r2SCAN meta-GGA predicts that Nb5Mn5Si6 (P31m) (at 2 GPa) has a theoretical bandgap of 0.00 eV.

GW (G0W0 from PBE) gives InAlO3 (R-3c) a theoretical bandgap of 3.65 eV.

DFT-LDA predicts that ordered NbMoS0.5Se3.5 (No. 156) (uniaxial strain ∥ [1-100]: -1.6%) has a theoretical bandgap of 0.00 eV.

Experiment gives TlCl (Pm-3m) a band gap of 3.25 eV (CsCl structure, 4.2 K, indirect, X6+ to R6-). B3PW91 predicts that TlCl (Pm-3m) has a theoretical bandgap of 3.20 eV.

As measured, Mg0.25Zn0.75Te (alloy, F-43m) has a band gap of 2.4 eV (UV-vis-NIR transmittance). mBJ gives ordered Mg0.25Zn0.75Te (No. 38) a theoretical bandgap of 2.39 eV.

As measured, unstrained SiC (phase not stated) has a band gap of 3.26 eV. DFT (PBE) gives silicon carbide (No. 194) (uniaxial strain ∥ [11-20]: +1%) a theoretical bandgap of 0.00 eV.

In the lab, unstrained BN (hexagonal, P63/mmc) shows a band gap of 6.4 eV (approximate). non-SCC DFTB+LJ (tight binding) predicts that h-boron nitride (uniaxial strain ∥ [1-100]: +1.6%) has a theoretical bandgap of 3.39 eV.

DFT-LDA gives cesium manganese trifluoride (No. 221) (keeping the CsTiF3 lattice) a theoretical bandgap of 0.91 eV.

TPSS predicts that K3Cl2Br (No. 139) (uniaxial strain ∥ [110]: +3%) has a theoretical bandgap of 5.20 eV.

In the lab, CuAl0.5Ga0.5O2 (alloy, R-3m) shows a band gap of 2.84 eV (optical absorption). PBE+D3(BJ) gives Cu2GaAlO4 (P-3m1) a theoretical bandgap of 1.05 eV.

DFT-LDA predicts that ZrSi2O6 (No. 21) ((100)-plane biaxial strain: -3%) has a theoretical bandgap of 4.94 eV.

SCAN predicts that ordered YGaAl0.5In0.5N3 (No. 1) (uniaxial strain ∥ [001]: +1.5%) has a theoretical bandgap of 2.70 eV.

Experimentally, ZnTe (P63mc) has a band gap of 2.3 eV (nanostructure, micro-photoluminescence of single nanowires at room temperature). HSE06@PBE gives hexagonal zinc telluride (No. 186) ((0001)-plane biaxial strain: -0.5%) a theoretical bandgap of 1.94 eV.

In the lab, unstrained TaO2F (Pm-3m) shows an optical gap of 4.1 eV (powder, diffuse reflectance). HSE06@PBE predicts that TaO2F (P4/mmm) (-1.5% uniaxial strain along [110]) has a theoretical bandgap of 3.41 eV.

B3LYP gives GaInBN3 (No. 156) a theoretical bandgap of 2.25 eV.

DFT (PBE) predicts that HgMnS2 (Cm) (-0.8% biaxial strain in the (001) plane) has a theoretical bandgap of 0.50 eV.

WC predicts that Zn3S2Se (No. 8) (uniaxial strain ∥ [100]: -0.8%) has a theoretical bandgap of 1.61 eV.

As measured, unstrained ZrO2 (tetragonal, P42/nmc) has a band gap of 5.8 eV. PBE0 gives zirconium dioxide (No. 137) (uniaxial strain ∥ [110]: +2%) a theoretical bandgap of 6.29 eV.

Measurements on unstrained HfNCl (β, R-3m) find a band gap of 3.5 eV (indirect, approximate). optB88-vdW gives hafnium nitride chloride (No. 166) ((0001)-plane biaxial strain: +0.5%) a theoretical bandgap of 2.20 eV.

DFT-LDA predicts that a 2D sheet of ordered GaSe0.5S0.5 has a theoretical bandgap of 1.79 eV.

DFT (PBEsol) predicts that the lutetium gallium aluminum oxide LuGaAl2O6 (No. 8) has a theoretical bandgap of 3.14 eV.

DFT-LDA gives the indium gold antimonide In2AuSb3 (No. 164) a theoretical bandgap of 0.00 eV.

In experiments on Ta (Im-3m), the band gap is 0 eV (a metal, no gap). WC gives tantalum metal (No. 229) a theoretical bandgap of 0.00 eV.

As measured, InSe (hexagonal) has a band gap of 1.32 eV (30 K). PBE0@PBE gives monoclinic indium monoselenide a theoretical bandgap of 1.63 eV.